## monoclinic C5H4Br2OS2 (space group C2/c)
SevenNet-0+D3(BJ) (machine-learned potential) results
volume: 14 Å³ per atom
expt.: volume = 15.00 Å³/atom (100 K, diffraction)